Simulation summary

Compound; Space group; experiment; Method; Result
(AsCl3)(AsOCl3); Cm; -; r2SCAN+rVV10; magnetic moment per atom 0.00 Bohr magnetons per atom
Ag2FeTeO6; P1; -; r²SCAN; cell volume per atom 12.9 Å3/atom
strontium niobium oxide (SrNb2O4); Pmc21; -; PBE; computed Eg^dir 1.59 eV
YRh2Ge2; I4/mmm; -; r²SCAN; compression modulus 145 GPa
strontium cobalt iron oxide (Sr4Co2Fe2O11); P2/m; -; r2SCAN+U; "highest magnetic moment on any atom 3.22 Bohr magnetons; μ0M 0.00 T; min(E_non-FM) − EFM -91 meV per magnetic atom"
thallium mercury tin telluride (Tl2HgSnTe4); I-42m; -; HSE06; computed Eg^dir 1.01 eV
Cu2SiSe3; Cc; -; HSE06; computed Eg^dir 1.48 eV
intermetallic Mn2Ir; I41/amd; -; r²SCAN; "highest magnetic moment on any atom 3.63 Bohr magnetons; μ0M 0.00 T; magnitude of the spin polarization at the Fermi level 0.0 %; min(E_non-FM) − EFM -421 meV per magnetic atom"
titanium sulfide (TiS3); P21/m; volume 18.12 Å³/atom (293 K, diffraction); r2SCAN+rVV10; cell volume per atom 18.6 Å3/atom
ZrTiCu2; P4mm; -; r²SCAN; "volumetric mass density 7.03 g/cm³; ΔE vs. competing phases 47 meV/atom; atomisation energy per atom 4.65 eV atom⁻¹; density of states at the Fermi energy 0.63 per eV per atom"
Lu2HgF8; Cm; -; an optimally tuned hybrid (PBE-based, with a spin-orbit correction); min. direct gap minus Eg (optimally tuned hybrid DFT) 0.16 eV
Li2WO4·H2O; P21; -; an optimally tuned hybrid with spin-orbit coupling; computed electronic band gap 8.52 eV